First-principles data

formula  space group  measured  theory  volume [Å³/atom]
SbF$_{3}$  #40  volume 16.76 Å³/atom (diffraction)  PET-OMat (a learned potential that was trained on PBE), at its own relaxed structure and not DFT's  17.6
β-Ge$_{3}$N$_{4}$  #176  -  revPBE  12.9
HfRh  #221  volume 16.80 Å³/atom (diffraction)  vdW-DF3-opt2  17.1
KEuSiS$_{4}$  #4  volume 24.64 Å³/atom (170 K, diffraction)  LDA  22.8
RbPb$_{2}$Cl$_{5}$  #14  -  PBE+D3  28.2
Cr$_{23}$C$_{6}$  #225  volume 10.41 Å³/atom (diffraction)  BLYP  10.5
Cs$_{2}$Hg$_{6}$S$_{7}$  #102  volume 27.62 Å³/atom (215 K, diffraction)  SCAN  27.7
zero-dimensional perovskite Cs$_{4}$PbBr$_{6}$  #167  volume 42.84 Å³/atom (diffraction)  r2SCAN+D4  43.0
chiral clathrate Ba$_{6}$Ge$_{25}$  -  -  AM05  24.8
D022 VAl$_{3}$  -  -  HSEsol  14.1
tetragonal LaC$_{2}$  -  volume 16.95 Å³/atom (diffraction)  r²SCAN  17.3
c-Hf$_{3}$N$_{4}$  -  volume 10.75 Å³/atom (diffraction)  MS2  10.5